Formula; Symmetry; System; Theory; Remark; Result; experiment
Li2TiWO6; R3; at 3 GPa; HSEsol; -; calculated band gap 4.97 eV; -
wurtzite BSb; -; -; DFT-PBEsol; without LO-TO splitting; top optical phonon 620 cm⁻¹; -
PbGeSi2O8; C2/m, #12; -; DFT-PBEsol; -; energy of formation -1.95 eV per atom; -
WMoCo6; P-6m2, #187; +2% [0001] uniaxial strain; MS2; -; "density of states within about 0.2 eV of the Fermi level 0.487 states/eV per atom; spin polarisation near the Fermi level 20.88 %; largest spin moment on one atom 0.886 μB"; -
Au2CuInSn4; P2/m, #10; -; rev-vdW-DF2; -; calculated band gap 0.00 eV; -
cubic AlP; -; -; PBE+D3; -; "mean electronic relative permittivity 8.129; long-wavelength refractive index (mean over directions) 2.851; birefringence (extraordinary less ordinary index) 0.000"; electronic permittivity 7.54, refractive index 3 (zincblende, 300 K)
Sc5AlN6; C2/m, #12; -; DFT-PBE; -; volume 11.0 Å³ per atom; -
Zn2SiGeAs4; Pc, #7; -; DFT (LDA); -; mean electron mass 0.25 electron masses; -